First-principles data

compound, space group, case, experiment, theory, remark, result
Rh11CdTa4, Amm2, dopants close together, -, HSE06, -, DOS within ~0.4 eV of EF 0.372 states/eV per atom
Al12V, Im-3, -, -, HSE06, -, DOS within ~0.4 eV of EF 0.415 states/eV per atom
SrCaAuAl, Amm2, "neutral Ca interstitial, 24-atom cell", -, r2SCAN+SOC, -, DOS within ~0.4 eV of EF 0.553 states/eV per atom
Pt2SrSi, P3212, "Ca dopant on a Sr site, 1 out of 9", -, r2SCAN+SOC, -, DOS within ~0.4 eV of EF 0.363 states/eV per atom
Ba5BiAs2, I4/mcm, "neutral Bi vacancy, 32-atom cell", -, r²SCAN, "doubtful: the average over energy may be far from the value at the Fermi level itself, and can even change the other way", DOS within ~0.4 eV of EF 0.546 states/eV per atom
B2 TiRu, Pm-3m, "Mn substituting for Ti, 25% Mn", -, EV93, -, DOS within ~0.4 eV of EF 0.450 states/eV per atom; spin polarization near EF 42.89 %; total spin moment per cell 3.34 μ_B; largest atomic spin magnetic moment 3.263 μ_B
Al3InSc12, P4/mmm, "Tl dopant on an Al site (site 2 of 2), 1 out of 6", -, GAM, -, DOS within ~0.4 eV of EF 1.375 states/eV per atom
Sc2LaMg9, C2/m, -, -, LDA, -, DOS within ~0.4 eV of EF 0.882 states/eV per atom
BaIr2O6, P-31m, "neutral Ir vacancy, 27-atom cell", -, BLYP, -, DOS within ~0.4 eV of EF 0.624 states/eV per atom
A15 PdV3, Pm-3n, "Zn dopant on a vanadium site, 16.7% Zn doping", -, r²SCAN, -, DOS within ~0.4 eV of EF 0.992 states/eV per atom
Rh3MnHf4, P4/mmm, -, -, r²SCAN, -, DOS within ~0.4 eV of EF 0.609 states/eV per atom
InTi2N MAX phase, -, "Se dopant on a N site, 1 out of 8", -, PBEsol, -, DOS within ~0.4 eV of EF 0.565 states/eV per atom
tetragonal iron hemiboride, -, -, "ordered moment 1.9 μB (tetragonal CuAl2-type, for Fe)", HISS, -, DOS within ~0.4 eV of EF 0.243 states/eV per atom; spin polarization near EF -2.32 %; largest atomic spin magnetic moment 2.906 μ_B
Ba3Ru2BiO9, P-3m1, "B substituting for O (next to 1 Ru), 1 in 18", -, WC, -, DOS within ~0.4 eV of EF 0.582 states/eV per atom
Si5C3, P3m1, "neutral C vacancy (site 2 of 3), 32-atom cell", -, PBEsol, -, DOS within ~0.4 eV of EF 0.112 states/eV per atom
CuFr2F6, Fm-3m, "Zn dopant on a Cu site, 1 out of 4", -, r²SCAN, "doubtful: the cells may differ in a second way, such as a distortion that only some of them made, so their differences needn't come from the stated change", DOS within ~0.4 eV of EF 0.262 states/eV per atom; spin polarization near EF 96.01 %
Sn3Ge2SiC2, Pm, -, -, WC, -, DOS within ~0.4 eV of EF 0.238 states/eV per atom
ZnV2O4, I41/amd, "Pb substituting for V, 1 in 8", -, PBEsol, -, DOS within ~0.4 eV of EF 0.432 states/eV per atom; spin polarization near EF 40.53 %; largest atomic spin magnetic moment 1.406 μ_B
211 MAX phase AlNb2C, -, "Pb dopant on a Nb site, 1 out of 16", -, r2SCAN+SOC, -, DOS within ~0.4 eV of EF 0.371 states/eV per atom
AuCu3-type Pd3Y, -, "neutral Y-site vacancy, supercell of 32 atoms", -, HSE06, -, DOS within ~0.4 eV of EF 0.389 states/eV per atom
FeIr2Rh, Pmm2, -, -, r²SCAN, not the ground state, DOS within ~0.4 eV of EF 0.943 states/eV per atom; spin polarization near EF -1.51 %; largest atomic spin magnetic moment 3.219 μ_B
MgBa3O, Pm-3m, "neutral Mg-site vacancy, supercell of 40 atoms", -, r²SCAN, -, DOS within ~0.4 eV of EF 0.828 states/eV per atom
Al5Cu2Ru3, P2/m, -, -, r²SCAN, -, DOS within ~0.4 eV of EF 0.266 states/eV per atom
PtTiNb2S8, P3m1, "neutral O interstitial, 36-atom cell", -, r²SCAN, -, DOS within ~0.4 eV of EF 0.355 states/eV per atom